Within hybrid DFT (HSE06), TaTe4 (space group P4/mcc) is found to have a calculated VBM–CBM gap of 0.00 eV. When it is measured, the band gap is 0 eV (metallic, no gap).
Within DFT (LDA), silicon dioxide (SiO2) (space group P21) is found to have a calculated minimum direct energy gap of 6.259 eV. Measurements on SiO2 (P42/mnm) find an optical gap of 8.75 eV (single crystal, 290 K, optical absorption threshold).
Within HSE06+D3(BJ), TaS2H (space group R3m) is found to have a calculated minimum direct energy gap of 2.860 eV.
BaMg6In2 (space group P4/mmm) was studied in DFT (r2SCAN), where its lowest zone-centre optic mode frequency (negative when imaginary) equals 64.61 cm-1.
B3N2P (space group I-4m2) (-0.75% biaxial strain in the (110) plane) was studied in DFT (r2SCAN) (remark: doubtful), where its orientation-averaged phonon thermal conductivity at 300 K equals 189.1 W/mK, its lattice thermal conductivity perpendicular to the c axis at 300 K equals 211.4 W/mK and its κl,avg (300 K, no isotope scattering) equals 209.6 W/mK.
Within HSE06+D3, alpha-CF4 (space group C2/c) (at 1 GPa) (remark: without LO-TO splitting) is found to have a top zone-centre optical mode of 1341 cm-1.
AlInSi2S6 (space group Cm) was studied in rVV10, where its atomic volume equals 21.6 Å³/atom.
Within DFT-PBEsol, CaHfN2 (space group R-3m) is found to have an atomic volume of 12.8 Å³/atom.